DFT results

BaNCTeCl [P2$_{1}$/m] was studied in PET-OMat-S (machine-learned potential), where its volume equals 28.2 Å³/atom.

La$_{3}$Ti$_{2}$N$_{3}$O$_{4}$ [I-4m2] (under biaxial strain of -4.5% in the (001) plane) was studied in PBE, where its volume equals 13.0 Å³/atom.

GaInAsSb [C2/m] (under 6 GPa) was studied in PBEsol, where its volume equals 20.8 Å³/atom.

Within PBEsol, WNbO4 [Cmmm] is found to have a volume of 11.3 Å³/atom.

TiGe [F-43m] was studied in PBEsol, where its volume equals 23.9 Å³/atom.

Within PBE, InGa$_{2}$AlO$_{6}$ [Cm] (+2% [001] uniaxial strain) is found to have a volume of 11.6 Å³/atom.

MgZnO2 [P3m1] (+1% biaxial strain in the (0001) plane) was studied in PBEsol, where its volume equals 12.0 Å³/atom.

Within WC, TiRuSi [Pnma] is found to have a volume of 14.3 Å³/atom. When TiRuSi (Ima2) is measured, the volume is 14.16 Å³/atom (diffraction).

CdSc2Te4 [I-4] (-1.5% uniaxial strain along [001]) was studied in r2SCAN, where its volume equals 37.3 Å³/atom.

TlGaBi2 [P4/mmm] (+1.6% uniaxial strain along [100]) was studied in LAK, where its volume equals 33.4 Å³/atom.

Within LDA, Ge$_{3}$Si$_{5}$ [Cm] (under 8 GPa) is found to have a volume of 19.1 Å³/atom.

B$_{2}$NSb [R3m] was studied in PBE, where its volume equals 12.3 Å³/atom.

GaAl$_{2}$PAs$_{2}$ [I-4m2] (under biaxial strain of +3% in the (001) plane) was studied in PBE, where its volume equals 23.3 Å³/atom.

Within PBEsol, Ir$_{2}$Ni$_{6}$GeSi$_{7}$ [Pm] (under biaxial strain of -1% in the (001) plane) is found to have a volume of 12.5 Å³/atom.

Fe4Co3Pt [Cmmm] (-1% uniaxial strain along [010]) was studied in MACE-MPA-0 (machine-learned potential), where its volume equals 12.3 Å³/atom.

Within SevenNet-0 (machine-learned potential), SrPbTi$_{2}$O$_{6}$ [I-42m] (under biaxial strain of +2.25% in the (110) plane) is found to have a volume of 12.8 Å³/atom.

Within r2SCAN+rVV10, Sc$_{4}$GaN$_{5}$ [Immm] is found to have a volume of 11.0 Å³/atom.

Within Stillinger-Weber (force field), wurtzite ZnTe [P6$_{3}$mc] is found to have a volume of 28.4 Å³/atom. When it is measured, the volume is 27.59 Å³/atom (diffraction).

Li$_{4}$CaHgSn$_{2}$ [R-3m] was studied in PBE, where its volume equals 21.0 Å³/atom.

Within r2SCAN, Na$_{2}$BaNBr [P4/mmm] is found to have a volume of 25.5 Å³/atom.

Ge$_{7}$Si [Amm2] was studied in MACE-MPA-0 (machine-learned potential), where its volume equals 22.9 Å³/atom.

Na$_{2}$ZnBr$_{4}$ [Pnma] was studied in PBEsol, where its volume equals 29.4 Å³/atom. As measured, it has a volume of 29.81 Å³/atom (diffraction).

Al$_{4}$P$_{2}$AsSb [Pmm2] was studied in SevenNet-l3i5 (machine-learned potential), where its volume equals 23.6 Å³/atom.

Within SevenNet-l3i5 (machine-learned potential), Ta$_{2}$Nb$_{3}$N$_{5}$ [C2/m] (under 8 GPa) is found to have a volume of 10.7 Å³/atom.

W$_{4}$SSe$_{7}$ [P3m1] (+3.6% [1-100] uniaxial strain) was studied in PET-MAD-S 1.6+D3(BJ) (machine-learned potential), where its volume equals 20.9 Å³/atom.

Within PBE+U, BaCr$_{2}$F$_{10}$ [Fmm2] is found to have a volume of 16.9 Å³/atom.

Within PBE+D3(BJ), ZrPbSe4 [P-3m1] is found to have a volume of 25.5 Å³/atom.

PdNiSi$_{2}$ [Pmn2$_{1}$] (under biaxial strain of -0.5% in the (100) plane) was studied in PBE, where its volume equals 13.7 Å³/atom.

Within vdW-DF-cx, Na$_{4}$RuIrO$_{6}$ [C2] (under 2 GPa) is found to have a volume of 11.1 Å³/atom.

Within PBE, TiIr2Al [P4/mmm] is found to have a volume of 14.5 Å³/atom.

Mo4AlSe8 [F-43m] was studied in PBEsol, where its volume equals 20.0 Å³/atom.

Within PET-OMat-S (machine-learned potential), LiSbTe$_{2}$ [R-3m] is found to have a volume of 28.8 Å³/atom.